Computed values

LDA gives Pb2GeSiO8 (C2/m, #12) (remark: doubtful: the gap is so narrow that the bands may be inverted) a hole conductivity effective mass (directional harmonic mean) of 1.326 mₑ.
MACE-MPA-0 (machine-learned potential) gives the (100) surface of GeSi2C2Sn (I-4m2) (6.9 Å film) a surface energy of 1.06 J m⁻².
LDA predicts that a Pt3Li2B(001) slab (P4332, #212) (slab thickness = 10.1 Å) (remark: doubtful: it includes the strain energy of another functional's geometry) has a surface energy of 1.78 J m⁻².
LDA gives CrVB4 (Immm, #71) a density of electronic states g(E) within roughly 0.4 eV on either side of the Fermi level of 0.495 states/eV per atom.
PBEsol predicts that a SnVO4(100) slab (Cmmm, #65) (slab thickness = 6.5 Å) has a max. atomic spin moment m_s of 1.014 Bohr magnetons.
LAK gives SrSi6 (Cmcm) a density of electronic states g(E) within roughly 0.4 eV on either side of the Fermi level of 0.213 states/eV per atom.
PBE predicts that Y3GaN4 (P3m1, #156) has a lattice parameter a of 3.764 Å and a lattice constant c of 10.83 Å.
PBE predicts that a B2 AlNi(110) slab (slab thickness = 8.2 Å) has a density of electronic states g(E) within roughly 0.2 eV on either side of the Fermi level of 0.538 states/eV per atom.
LDA predicts that the (11-20) surface of Cd2PCl (P3m1) (8.6 Å film) (remark: doubtful: it includes the strain energy of another functional's geometry) has a surface energy of 0.27 J m⁻².
SevenNet-0 (machine-learned potential) gives a tetragonal MoSi2(001) slab (slab thickness = 7.8 Å) a surface energy of 1.23 J m⁻².
HSE06 predicts that neutral germanium on the silicon site (site 1 of 7) in Ge5Si7 (P3m1, #156) (simulation box of 36 atoms) has a calculated widest DOS gap near the Fermi level E_F of 0.939 eV and a calculated HOMO-LUMO energy gap ΔE_HL of 0.939 eV.
PBEsol predicts that the (010) surface of Al2Ga2P2AsSb (Cm) (4.0 Å film) has an IP of 5.48 eV.
PBEsol gives Pt12GaGeSn2 (I4/mmm, #139) (remark: doubtful: it includes the strain energy of another functional's geometry) an enthalpy of formation of -0.34 eV/atom.
revTPSS predicts that an antimony substitutional on tin in L12 SnPd3 (Pm-3m, #221) (substituted fraction x = 1/8) has a calculated HOMO-LUMO energy gap ΔE_HL of 0.000 eV.
LDA gives a SnMgSSe(11-20) slab (R3m, #160) (slab thickness = 7.8 Å) an EA of 3.68 eV.
In the lab, MnS (α, Fm-3m) shows an ordered moment of 5 μB (for Mn, 4.2 K). LDA gives MnS (Fm-3m, #225) a density of electronic states g(E) within roughly 0.4 eV on either side of the Fermi level of 0.842 states/eV per atom, a spin polarization near E_F of -33.49 % and a max. atomic spin moment m_s of 3.185 Bohr magnetons.
r2SCAN predicts that an Al2CO(11-20) slab (P-6m2, #187) (slab thickness = 3.5 Å) has an IP of 5.68 eV.
TPSS predicts that a neutral Br vacancy in NaYAsBr (P4/mmm) (32-atom cell) has a density of electronic states g(E) within roughly 0.4 eV on either side of the Fermi level of 0.130 states/eV per atom.
PBE predicts that Na12O4BrClI2 (I4/mmm) has an average volume per atom of 20.2 Å^3/atom.
r2SCAN predicts that a cadmium substitutional on sodium in LuNaS2 (R-3m, #166) (substituted fraction x = 1/7) (remark: doubtful) has a lattice constant c of 19.92 Å.
LDA gives a hexagonal SnNi3(0001) slab (slab thickness = 4.2 Å) a surface energy of 1.75 J m⁻².
HSE06@PBE gives a 2D sheet of Sn5MgO6 (Pm, #6) (1-layer) a calculated bandgap of 3.59 eV.
PET-OMAD-S (machine-learned potential) predicts that the (010) surface of Ge5S2Te3 (Cm) (8.0 Å film) has a surface energy of 0.29 J m⁻².
r2SCAN predicts that the (010) surface of monoclinic KO3Cl (P21/m) (8.4 Å film) has an average nearest-neighbor distance ⟨d_NN⟩ of 1.729 Å, a film thickness measured between the outermost atomic centers of 7.811 Å and a min. internuclear distance of 1.474 Å.
WC gives Sn2SiGeO8 (Pmmm) an electron effective mass m* of 0.18 mₑ.
PBEsol predicts that a 2D sheet of BiSb3TeSe5 has a calculated bandgap of 0.53 eV.
WC gives neutral gallium on the tellurium site in a sheet of GaTe (gallium-rich, 36 atoms/cell) (remark: doubtful: it includes the strain energy of another functional's geometry) an E_form of 1.56 eV.
r2SCAN predicts that Sn3TiMg2O10 (Cm, #8) (remark: doubtful: it includes the strain energy of another functional's geometry) has a ΔE_mix vs. Cmcm MgTi2O5 and Cmcm MgSn2O5 of 17.73 meV per atom.
Experimentally, WS2 (R3m) has an ionisation energy of 5.74 eV (film, 1 layer). LDA predicts that a 2D sheet of rhombohedral WS2 (1-layer) has an IP of 5.94 eV.
LAK gives Cl substituting for C in Zr2CS MAX phase (P63/mmc) (1 in 8) a density of electronic states g(E) within roughly 0.4 eV on either side of the Fermi level of 0.362 states/eV per atom.
When GaP (F-43m) is measured, the surface energy is 1.5 J/m² (single crystal, (110) face, indentation bend fracture). PBE predicts that the (11-20) surface of GaP (R-3m) (3.9 Å film) has a surface energy of 0.67 J m⁻².
In experiments on AlAgTe2 (I-42d), the volume is 29.31 Å³/atom (diffraction). r2SCAN gives AlAgTe2 (I-42d, #122) an average volume per atom of 30.7 Å^3/atom.